Computed values

DFT (PBEsol) gives TaTi3N in Pm-3m a density of electronic states g(E) within roughly 0.2 eV on either side of the Fermi level of 0.549 states/eV per atom, a VRH shear modulus G of 95.69 GPa, an E_VRH of 246.2 GPa, an elastic stiffness constant C11 of 291.3 GPa, an elastic stiffness constant C12 of 142.4 GPa and an elastic stiffness constant C44 of 113.2 GPa.
DFT-LDA predicts that SnIn4O8 in C2/m (remark: doubtful) has a mh* (harmonic average over directions) of 3.585 m0.
DFT (PBEsol) predicts that LuZr3 in Pmm2 has a VRH shear modulus G of 45.75 GPa, an E_VRH of 116.3 GPa, an intraband plasma frequency ωp (isotropic average) of 3.084 eV, a direction-averaged ρλ of 21.39 10⁻¹⁶ Ω m², a ν_VRH of 0.271 and a longitudinal wave speed cL in a polycrystal of 4.280 km s⁻¹.
r2SCAN meta-GGA predicts that chalcopyrite ZnSnP2 in I-42d (+3% uniaxial strain along [110]) has a strain averaged over the two transverse directions of -0.718 %.
r2SCAN meta-GGA predicts that Ti2BiNaO6 in Imm2 has an average high-frequency dielectric constant of 6.368 and a zero-frequency electronic refractive index (directional average) of 2.523. Experiment gives Ti2BiNaO6 (alloy, R3c) a refractive index of 2.321 (film, transmission fringes).
HSE06 hybrid DFT gives Zr3MgC in Pm-3m a density of electronic states g(E) within roughly 0.2 eV on either side of the Fermi level of 0.387 states/eV per atom.
DFT (PBEsol) predicts that La6As2SbBi2P in C2/m has a density of electronic states g(E) within roughly 0.4 eV on either side of the Fermi level of 0.253 states/eV per atom, a VRH shear modulus G of 34.20 GPa, an E_VRH of 86.72 GPa, a maximum phonon frequency at Γ (simulation cell) of 208.8 cm-1, an energy of mixing ΔE_mix (reference states: La6As2SbBi3 and La6As2SbP3, both in space group C2/m) of 10.25 meV/atom and a ν_VRH of 0.268.
DFT (PBEsol) gives PtHfSi in Imm2 (remark: without LO-TO splitting) an ω_max(Γ) of 403 cm-1.